According to PBEsol+D3, an In-for-Cd substitution (InCd) in CsNiCl3-type cesium cadmium bromide (sublattice concentration 1/6) has a net μ_spin per cell of 1 μ_B and a maximum site-projected spin moment of 0.368 μ_B.
According to HSE06 hybrid DFT, Al₃ScGa₄O₁₂ in P1 has a calculated VBM–CBM gap of 5.01 eV.
At the DFT (PBE) level, neutral H at an interstitial site (Hᵢ) in Mo₂WNbS₈ in P1 (24-atom supercell) (remark: doubtful) shows a D(E) averaged from about 0.4 eV below to about 0.4 eV above EF of 0.138 states/eV per atom.
At the DFT (PBEsol) level, the (112̄0) surface of GeS (germanium monosulfide) in R3m (5.6 Å slab) shows a valence band maximum below the vacuum level of 4.72 eV. Experiment gives GeS (orthorhombic (GeS-type, Pnma)) an ionisation energy of 5.7 eV (photoemission).